Calculated properties

Q: What does SOGGA give for Au8NbTa [Cmmm]?
A: The density of states N(E) averaged over approximately E_F ± 0.2 eV is 0.445 states/eV per atom.

Q: What does vdW-DF3-opt2 give for W2V3 [R-3m]?
A: The density of states N(E) averaged over approximately E_F ± 0.2 eV is 1.017 states/eV per atom.

Q: What does rMS-RPBEl give for Hf5Si [R32]?
A: The density of states N(E) averaged over approximately E_F ± 0.2 eV is 0.653 states/eV per atom.

Task: estimate the DFT-PBEsol result for Al5N2AsSb2 [Cm].
Answer: density of states N(E) averaged over approximately E_F ± 0.2 eV 0.154 states/eV per atom, Hill shear modulus 39.64 GPa, aggregate Young's modulus Y (VRH) 102.6 GPa, ν_H 0.294, aggregate compressional wave velocity V_P 5.596 km s⁻¹ and S-wave velocity of the polycrystalline material 3.021 km s⁻¹

Q: What does DFT-PBEsol give for RuTiHfN3 [I4mm]?
A: The density of states N(E) averaged over approximately E_F ± 0.2 eV is 0.390 states/eV per atom, the orientationally averaged unscreened plasma frequency is 5.035 eV, the ħω_p,ab is 5.983 eV, the c-axis unscreened plasma energy is 2.108 eV, the bulk resistivity × MFP, directional mean is 11.98 10⁻¹⁶ Ω m² and the basal-plane ρλ is 8.527 10⁻¹⁶ Ω m².

Q: What does DFT-r2SCAN give for FeRuBaS6 [P-6m2]?
A: The density of states N(E) averaged over approximately E_F ± 0.2 eV is 0.270 states/eV per atom.

Task: estimate the WC result for RhMn4Ta [F-43m] (remark: doubtful: the average over energy may be far from the value at the Fermi level itself, and can even change the other way).
Answer: density of states N(E) averaged over approximately E_F ± 0.2 eV 0.990 states/eV per atom

Task: estimate the v2-sregTM result for Si4CGe3 [Amm2] (at 12 GPa).
Answer: density of states N(E) averaged over approximately E_F ± 0.2 eV 0.071 states/eV per atom

Q: What does DFT-r2SCAN give for In4NP2As [R3m] (under an applied pressure of 6 GPa)?
A: The density of states N(E) averaged over approximately E_F ± 0.2 eV is 0.062 states/eV per atom.

Task: estimate the DFT-HSE06 result for BiSnCu4 [F-43m].
Answer: density of states N(E) averaged over approximately E_F ± 0.2 eV 0.393 states/eV per atom

Q: What does HSEsol give for AlRuAs [P4/nmm]?
A: The density of states N(E) averaged over approximately E_F ± 0.2 eV is 0.135 states/eV per atom, the Hill shear modulus is 84.49 GPa, the aggregate Young's modulus Y (VRH) is 216.1 GPa, the elastic stiffness constant C11 is 267.3 GPa, the elastic stiffness constant C12 is 127.5 GPa and the elastic stiffness constant C13 is 81.56 GPa.

Q: What does DFT-r2SCAN give for MgSc2Cu [P4/mmm]?
A: The density of states N(E) averaged over approximately E_F ± 0.2 eV is 0.632 states/eV per atom, the mean Fermi velocity ⟨v_F⟩ is 3.777 10⁵ m/s, the orientationally averaged unscreened plasma frequency is 3.880 eV, the ħω_p,ab is 3.834 eV, the c-axis unscreened plasma energy is 3.970 eV and the bulk resistivity × MFP, directional mean is 14.85 10⁻¹⁶ Ω m².

Q: What does optB88-vdW give for RuO2 [P42/mnm] (+3% biaxial strain in the (110) plane)?
A: The density of states N(E) averaged over approximately E_F ± 0.2 eV is 0.611 states/eV per atom.

Q: What does r2SCAN-L give for PbCdSn2Sb4 [I-4] (+1.6% biaxial strain in the (001) plane)?
A: The density of states N(E) averaged over approximately E_F ± 0.2 eV is 0.301 states/eV per atom.

Q: What does DFT-PBEsol give for FeScO3 [R-3c]?
A: The density of states N(E) averaged over approximately E_F ± 0.2 eV is 0.527 states/eV per atom, the DOS spin polarization near E_F is -99.10 % and the largest atomic spin magnetic moment is 0.841 μ_B.
In the lab, FeScO3 (R3c) shows an ordered moment of 3.71 μB (for Fe, 5 K, neutron powder diffraction).

Task: estimate the rVV10 result for ZrTaSe2Te2 [P3m1].
Answer: density of states N(E) averaged over approximately E_F ± 0.2 eV 0.568 states/eV per atom, Hill shear modulus 21.37 GPa, aggregate Young's modulus Y (VRH) 53.18 GPa, elastic stiffness constant C11 88.17 GPa, elastic stiffness constant C12 21.81 GPa and elastic stiffness constant C13 15.14 GPa

Task: estimate the DFT-PBEsol result for Ga2Si [C2/m] (on the lattice of Ga2Al).
Answer: density of states N(E) averaged over approximately E_F ± 0.2 eV 0.386 states/eV per atom, mean Fermi velocity ⟨v_F⟩ 12.23 10⁵ m/s, orientationally averaged unscreened plasma frequency 11.30 eV and bulk resistivity × MFP, directional mean 5.747 10⁻¹⁶ Ω m²

Task: estimate the DFT (LDA) result for VTiGe [P-62m].
Answer: density of states N(E) averaged over approximately E_F ± 0.2 eV 1.291 states/eV per atom, DOS spin polarization near E_F 12.53 % and largest atomic spin magnetic moment 0.244 μ_B

Task: estimate the vdW-DF3-opt1 result for PtTe [R-3m].
Answer: density of states N(E) averaged over approximately E_F ± 0.2 eV 0.470 states/eV per atom and mean Fermi velocity ⟨v_F⟩ 7.901 10⁵ m/s

Task: estimate the r2SCAN+SOC result for AgZn [I41/amd].
Answer: density of states N(E) averaged over approximately E_F ± 0.2 eV 0.170 states/eV per atom and mean Fermi velocity ⟨v_F⟩ 13.43 10⁵ m/s

Task: estimate the rev-vdW-DF2 result for Ga2InNSb2 [Cm].
Answer: density of states N(E) averaged over approximately E_F ± 0.2 eV 0.158 states/eV per atom

Task: estimate the DFT-r2SCAN result for AuSrSb [P-6m2] (+1.6% [11-20] uniaxial strain, lateral dimensions fixed).
Answer: density of states N(E) averaged over approximately E_F ± 0.2 eV 0.092 states/eV per atom, strain energy 2.723 meV atom⁻¹ and uniaxial normal stress (compression negative) 1.945 GPa

Task: estimate the TM result for SrMg [Pm-3m].
Answer: density of states N(E) averaged over approximately E_F ± 0.2 eV 0.918 states/eV per atom and mean Fermi velocity ⟨v_F⟩ 4.772 10⁵ m/s

Q: What does DFT-r2SCAN give for AlIn2P3 [Cm]?
A: The density of states N(E) averaged over approximately E_F ± 0.2 eV is 0.300 states/eV per atom.